Computed values

When a (11$\bar{2}$0) slab of Mg$_4$PtPdGe$_2$ (space group P$\bar{6}$m2) (10.9 Å film) is calculated with r²SCAN, the mean nearest-neighbour distance is 2.629 Å, the extent of the slab's atomic coordinates along the surface normal is 9.170 Å and the shortest interatomic distance is 2.416 Å.
When TiHf$_4$NbC$_6$ (space group P3m1) is calculated with TASK, the DOS within ~0.4 eV of E$_F$ is 0.168 states/eV per atom.
We ran DFT-LDA on a neutral Ba vacancy (next to 2 Cu and 10 Ge) in Ba$_2$CuGe$_3$ (space group Fmmm) (24-atom cell) and found that its DOS within ~0.4 eV of E$_F$ is 0.440 states/eV per atom.
When CsKTaBr4I2 (space group I-4m2) is calculated with vdW-DF2, the volume is 38.6 Å^3/atom.
We ran GGA-PBEsol on a neutral Pd-on-Te antisite (4-fold site) in Pd3Te8 (space group R-3) (33-atom cell) and found that its DOS within ~0.4 eV of E$_F$ is 0.526 states/eV per atom.
We ran r²SCAN on a neutral Sn vacancy (site 2 of 2) in MoPd12Sn3 (space group P4/mmm) (32-atom cell) and found that its DOS within ~0.4 eV of E$_F$ is 0.499 states/eV per atom, its spin polarization near the Fermi level is 15.78 % and its maximum local spin moment is 0.827 μB.
When a (11$\bar{2}$0) slab of IrRh$_2$Pt (space group R$\bar{3}$m) (4.1 Å film) is calculated with GGA-PBEsol, the electron work function is 4.89 eV.
We ran r²SCAN+rVV10 on a B atom occupying a C lattice site in RbCrC$_2$O$_6$ (space group R$\bar{3}$) (1 in 8) and found that its total magnetic moment per cell is 11 μB and its maximum local spin moment is 2.583 μB.
When a neutral Mg vacancy in Mg3Hf3Zr (space group P63/m) (28-atom cell) is calculated with r²SCAN, the average outward relaxation of the first-neighbor shell around the defect is -0.004 Å and the greatest distance moved by any host atom is 0.057 Å.
When Cs$_2$RhF$_4$Cl$_2$ (space group I4/mmm) is calculated with HSE, the volume is 25.0 Å^3/atom.
We ran HSE on MgBeSn$_2$As$_4$ (space group I$\bar{4}$) and found that its volume is 24.7 Å^3/atom.
When U$_2$N$_2$Te (space group I4/mmm) is calculated with GGA-PBEsol, the unit-cell edge length a is 3.829 Å and the c-axis length is 12.37 Å. Measurements on it find a = 3.963 Å.